Measurements on unstrained SnS1.25Se0.75 (alloy, P-3m1) find an optical gap of 1.71 eV (300 K, piezoreflectance).
Task: estimate the DFT-LDA result for Sn4S5Se3 (Cm) (+1.5% uniaxial strain along [010]).
Answer: calculated direct band gap 0.625 eV

Task: estimate the DFT-LDA result for wurtzite aluminum phosphide (#186).
Answer: volume per atom 20 Å3/atom

Task: estimate the DFT (PBEsol) result for HfTi2O6 (#5).
Answer: εs 6

Q: What does DFT-LDA give for Cs2LiSbI6 (#225)?
A: The calculated VBM–CBM gap is 1.5 eV.

Q: What does non-SCC DFTB (tight binding) give for C2Si3 (#8) (-1.2% uniaxial strain along [100])?
A: The elastic strain energy is 1.776 meV per atom and the uniaxial stress σ (positive in tension) is -3.054 GPa.

Q: What does PBE+U give for LaVSn2O7 (#67)?
A: The lattice parameter a is 7.790 Å, the b-axis lattice constant is 14.60 Å and the c is 5.202 Å.

Task: estimate the DFT (PBEsol) result for CoNi3Si8 (#12) (+1% biaxial strain in the (100) plane).
Answer: longest Ni–neighbour distance in the first coordination sphere 2.351 Å and strain along the (100) plane normal -0.590 %

Task: estimate the BLYP result for Hf3ZrO8 (P-42m).
Answer: calculated VBM–CBM gap 4.4 eV

Task: estimate the DFT-LDA result for TiNbBr6 (#225) (at 1 GPa).
Answer: mean density of states in a window of roughly ±0.2 eV centred on EF 0.609 states/eV per atom and highest spin magnetic moment among all atomic sites 0.000 μ_B

Task: estimate the DFT (PBE) result for Al2GaN2As (P3m1).
Answer: mean density of states in a window of roughly ±0.2 eV centred on EF 0.193 states/eV per atom

Q: What does DFT (PBEsol) give for ordered Sn0.25Ge0.75O2 (#71) (+1.6% uniaxial strain along [010], other dimensions held)?
A: The calculated direct band gap is 1.012 eV.

Q: What does PBE+D3(BJ) give for WMo2NbSe8 (#187)?
A: The mean density of states in a window of roughly ±0.4 eV centred on EF is 0.218 states/eV per atom.

Q: What does DFT (PBE) give for Hf2PtNiSn2 (#160)?
A: The conduction-band effective mass is 0.78 m₀.

Task: estimate the PBEsol+D3(BJ) result for BaSrF4 (Fd-3m).
Answer: conduction-band effective mass 0.50 m₀

Task: estimate the PBE+D3(BJ) result for MoReS2Se2 (Cm) (-1.6% uniaxial strain along [010]).
Answer: mean density of states in a window of roughly ±0.4 eV centred on EF 0.378 states/eV per atom, elastic strain energy 2.197 meV per atom and uniaxial stress σ (positive in tension) -2.601 GPa

In the lab, InSe (phase not stated) shows a formation enthalpy of -118 kJ/mol (powder, 298.15 K, uncertainty 13 kJ/mol, auxiliary data not documented, oxygen combustion calorimetry).
Task: estimate the PET-OMat-S (machine-learned potential) result for rocksalt indium monoselenide (#225) (remark: doubtful: it includes the strain energy of another functional's geometry).
Answer: ΔHf -0.4 eV/atom

Task: estimate the SevenNet-0+D3(BJ) (machine-learned potential) result for In3Se2S (#8).
Answer: ΔHf -0.5 eV/atom

Q: What does DFT (PBE) give for ZnNi2O4 (#74)?
A: The mean density of states in a window of roughly ±0.4 eV centred on EF is 0.557 states/eV per atom, the spin polarization around the Fermi energy is 14.09 % and the highest spin magnetic moment among all atomic sites is 1.003 μ_B.

Q: What does DFT (r2SCAN) give for Mo2RuCuAl8 (#25) (-2% biaxial strain in the (001) plane)?
A: The mean density of states in a window of roughly ±0.4 eV centred on EF is 0.430 states/eV per atom, the elastic strain energy is 15.20 meV per atom and the avg. in-plane stress (+ = tension) is -7.217 GPa.

Q: What does PET-MAD-S 1.6 (machine-learned potential) give for ScGaAl4N6 (#8)?
A: The bulk modulus K is 187 GPa.

Q: What does rigid-ion Morse (force field) give for ordered Mg0.5Zn0.5O (#26) (-1% uniaxial strain along [100])?
A: The elastic strain energy is 0.352 meV per atom and the uniaxial stress σ (positive in tension) is -0.949 GPa.

Task: estimate the GFN1-xTB (tight binding) result for Ga5AlN6 (#156) (+1% uniaxial strain along [11-20]).
Answer: elastic strain energy 0.577 meV per atom and uniaxial stress σ (positive in tension) 1.430 GPa

Q: What does DFT (PBE) give for Bi3Sb (#8) (+1.5% uniaxial strain along [100]) (remark: doubtful)?
A: The mean density of states in a window of roughly ±0.2 eV centred on EF is 0.094 states/eV per atom.

Q: What does DFT (PBEsol) give for a two-dimensional structure of NbWSe4 (on the lattice of NbWS4)?
A: The mean density of states in a window of roughly ±0.2 eV centred on EF is 0.657 states/eV per atom.

Task: estimate the SevenNet-0 (machine-learned potential) result for BaSrHfNbO6 (#47).
Answer: bulk modulus K 157 GPa

Task: estimate the HSE06@PBE result for AlYIn2O6 (P3m1) (at 9 GPa).
Answer: calculated VBM–CBM gap 3.4 eV

Q: What does DFT (PBEsol) give for YSc2In3N6 (#156)?
A: The calculated direct band gap is 1.601 eV.

Q: What does DFT (r2SCAN) give for Ti2Pt2GeSi (#115)?
A: The volume per atom is 17 Å3/atom.

Q: What does DFT (PBEsol) give for ZrTi3Mo4Si8 (C2)?
A: The ΔHf is -0.4 eV/atom.

Task: estimate the MACE-MPA-0 (machine-learned potential) result for TiAl3O6 (#146) (remark: without LO-TO splitting).
Answer: maximum zone-center phonon frequency (no LO-TO splitting) 688 cm^-1

Task: estimate the PET-OMAD-S (machine-learned potential) result for Cs4AgInH8 (#65).
Answer: arithmetic mean of the Voigt and Reuss shear moduli 5.83 GPa, VRH Young's modulus 14.92 GPa, Poisson's ratio (Voigt–Reuss–Hill average) 0.280, speed of sound (longitudinal, polycrystalline) 2.269 km/s, polycrystalline transverse sound velocity 1.255 km/s and θD^el 143.5 K

Q: What does DFT-LDA give for MoSiC2 (#156) (+4.5% biaxial strain in the (11-20) plane, other dimensions held)?
A: The mean density of states in a window of roughly ±0.4 eV centred on EF is 0.473 states/eV per atom.